DFT results

At the LAK level, PbGe2 in P-3m1 shows a formation energy of 0.2 eV/atom.

According to HSE06@PBE, K₆ZnS₄ in P6₃mc, hexagonal (+1.5% uniaxial strain along [11-20]) has a calculated smallest direct gap of 3.011 eV.

At the LDA level, In₂GaAs₃ in P3m1, trigonal shows a shear modulus (Hill average) of 31.58 GPa, a Young's modulus (Hill average) of 81.09 GPa, an elastic constant C11 of 108.8 GPa, an elastic constant C12 of 40.71 GPa, an elastic constant C13 of 35.44 GPa and an elastic constant C33 of 122.2 GPa.

According to r2SCAN, Sc₅AlN₆ in Cm, monoclinic (remark: doubtful: it includes the strain energy of another functional's geometry) has a formation energy of -1.9 eV/atom.

At the r2SCAN level, MnP-type platinum monogermanide in Pnma, orthorhombic shows a longest distance from Ge to its first shell of neighbours of 2.684 Å.

According to PBE0, Mn₂HfTiO₆ in R3, rhombohedral has a calculated band gap of 3.4 eV.

According to r2SCAN, zincblende SnGe has a volume of 29 Å³/atom.

According to MACE-MPA-0 (machine-learned potential), Ga₃ScO₆ in R3, rhombohedral has a formation energy of -2.4 eV/atom.

At the PBE+D3(BJ) level, HfVSe4 in P2/m (on the lattice of HfTaSe4) shows a net magnetic moment of 0.2 μB/atom.

According to PET-MAD-S 1.6 (machine-learned potential), La₅Pb₃ in P6₃/mcm, hexagonal (-1.2% biaxial strain in the (0001) plane) has an energy relative to the unstrained cell of 2.312 meV/atom and a mean in-plane stress, positive in tension of -0.906 GPa.

At the PBEsol level, Th2Sn in I4/mcm shows a formation energy of -0.5 eV/atom.

According to rev-vdW-DF2, ScBN₂ in Pmmn, orthorhombic has a density of states within about 0.2 eV of the Fermi level of 0.162 states/eV per atom.

According to PBEsol, Ti2Pt2GeSi in Pmn21 (remark: doubtful: the average over energy may be far from the value at the Fermi level itself, and can even change the other way) has a density of states within about 0.4 eV of the Fermi level of 0.445 states/eV per atom.

According to LAK, PdNi₃Ge₄ in Pm, monoclinic has a density of states within about 0.2 eV of the Fermi level of 0.286 states/eV per atom.

At the rev-vdW-DF2 level, TiPtSe2Te2 in P-3m1 (at 3 GPa) shows a volume of 23 Å³/atom.

At the r2SCAN level, CuSbF₂Br₂ in Pmn2₁, orthorhombic shows a calculated smallest direct gap of 1.065 eV.

According to PBE+D3(BJ), magnesium germanium nitride in P3m1, trigonal (-1.5% biaxial strain in the (0001) plane) has an energy relative to the unstrained cell of 5.725 meV/atom and a mean in-plane stress, positive in tension of -5.035 GPa.

At the LDA level, 1T-hafnium disulfide in P-3m1, trigonal (-1% biaxial strain in the (0001) plane) shows a volume of 20 Å³/atom.

At the HSE06@PBE level, CuAu-I GaAlAs₂ (+2% biaxial strain in the (001) plane, other dimensions held) shows a calculated smallest direct gap of 1.202 eV.

According to PBEsol, a 2D sheet of Mo₂SSe₃ has a hole mass (harmonic mean over directions) of 0.638 m_e.

According to RPBE+D3, cubic gallium arsenide has a volume of 24 Å³/atom. In experiments on it, the volume is 22.59 Å³/atom (diffraction).

At the PBEsol level, tetragonal hafnium dihydride shows a density of states within about 0.2 eV of the Fermi level of 0.182 states/eV per atom, a mean Fermi velocity of 4.743 10⁵ m/s, a Drude plasma energy (mean over directions) of 3.931 eV, a Drude plasma energy (in the basal plane) of 3.884 eV, a Drude plasma energy (along c) of 4.023 eV and a resistivity times mean free path, ρλ (mean over directions) of 18.96 10⁻¹⁶ Ω m².

At the r2SCAN level, TiWO4 in Cmmm (remark: doubtful: the average over energy may be far from the value at the Fermi level itself, and can even change the other way) shows a density of states within about 0.2 eV of the Fermi level of 0.609 states/eV per atom.

At the PBE level, MoAg in Cmmm, orthorhombic shows a lowest optical phonon at the zone centre (negative if imaginary) of 81.82 cm⁻¹.